DFT (PBEsol) predicts that the (001) surface of NiGaO3 (R-3) (8.8-Å-thick slab) has an ionisation energy of 5.3 eV. hybrid DFT (HSE06) gives a neutral beryllium-on-zinc antisite defect in MgBeZnTe3 (P3m1) (24 atoms/cell) a mean outward NN displacement Δr around the defect of -0.149 Å and a maximum change in position of a host atom of 0.151 Å. HSEsol predicts that a film, in (100) orientation, of NbPd (thickness ≈ 9 Å, indices referred to the ordered cell, Ta substituted for the outermost Nb) has a work function of 4.6 eV. DFT (r2SCAN) gives a neutral vacant molybdenum site (site 3 of 4) in TaMo7 (P4/mmm) (32-atom cell, Ta-rich growth conditions) a formation energy E_f of 3.6 eV. HISS gives the (10-10) surface of Sr2AsCl (R-3m) (7.7-Å-thick slab) a work function of 3.1 eV. DFT (r2SCAN) gives BiAlF6 (R-3) a lattice constant a of 5.195 Å and a lattice parameter c of 14.19 Å. hybrid DFT (HSE06) gives the (100) surface of GaAl2PSb2 (Imm2) (8.4-Å-thick slab) a theoretical minimum direct band gap of 1.808 eV. Experiment gives bulk Ba2CdTeO6 (I4/m) a band gap of 3.3 eV (powder, diffuse reflectance). HISS+SOC predicts that the (110) surface of double perovskite Ba2CdTeO6 (5.9-Å-thick slab) has a theoretical minimum direct band gap of 3.242 eV.